Formula, Space group, Functional, Remark, Highest Γ-point phonon frequency [cm^-1], observed
CuZnNiF6, "P42nm, No. 102", r2SCAN+U, without LO-TO splitting, 536, -
La2OS2, "Cmc21, No. 36", DFT-r2SCAN, without LO-TO splitting, 391, -
YCu3(OH)6Cl3, "P-3m1, No. 164", DFT-r2SCAN, without LO-TO splitting, 3557, -
DyVO3, Pnma, r2SCAN+U, without LO-TO splitting, 665, -
AgNiF6, "P21/c, No. 14", r2SCAN+U, without LO-TO splitting, 551, -
CoAl2O4, Fd-3m, PBEsol+U, without LO-TO splitting, 758, "highest zone-centre phonon 751 cm⁻¹ (powder, Raman)"
RhTaO4, "I41md, No. 109", DFT-r2SCAN, without LO-TO splitting, 837, -
Hg2SO4, "P2/c, No. 13", r2SCAN+rVV10, without LO-TO splitting, 1184, -
Rb2Ni(H2P2O7)2·2H2O, P-1, r2SCAN+U, without LO-TO splitting, 3459, -
BaZnAsF, "P4/nmm, No. 129", DFT-r2SCAN, without LO-TO splitting, 277, -
Sr2GeF8, "C2/m, No. 12", DFT-r2SCAN, without LO-TO splitting, 671, -
Pd2OF3, Pm, PBEsol+U, without LO-TO splitting, 621, -
B20 RuGe, "P213, No. 198", DFT-r2SCAN, without LO-TO splitting, 298, -
ErBi2O4Cl, "P4/mmm, No. 123", DFT-r2SCAN, without LO-TO splitting, 559, -
BaPtTeO6, "P312, No. 149", DFT-r2SCAN, without LO-TO splitting, 668, -
CuAuF6, "R-3, No. 148", DFT-r2SCAN, without LO-TO splitting, 517, -